DFT results

- hexagonal YbCdSn in P-62m, (10-10) surface plane, thickness t = 6.5 Å: HSE06 hybrid DFT calculated VBM–CBM gap 0.00 eV; vs experiment: bulk YbCdSn (P-62m): band gap = 0 eV (a metal, no gap)
- orthorhombic AlBP2 in Pmn21, (100) surface plane, thickness t = 15.5 Å: HSE06 hybrid DFT calculated VBM–CBM gap 1.89 eV
- rhombohedral TaNb2C2 in R-3m: HSEsol+SOC calculated VBM–CBM gap 0.00 eV
- Ni5AsTe2 in I4/mmm: PBEsol+DMFT calculated VBM–CBM gap 0.00 eV